Calculated properties

A15 Ta₃Au | PBEsol | volume: 17.3 Å³/atom; vs measured: volume 17.78 Å³/atom (diffraction)
rhombohedral aluminum carbide (space group R-3m, no. 166), V_Al (q = 0) center (site 2 of 2), 28-atom cell | PBEsol | mean outward shift of the defect site's first shell of neighbours: 0.160 Å | largest shift of a host atom: 0.302 Å
RuIrO₄ (space group Cmmm, no. 65) | r2SCAN | volume: 10.6 Å³/atom
HfZrN2I2 (space group R3m) | r2SCAN+rVV10 | mean electron effective mass: 0.86 m_e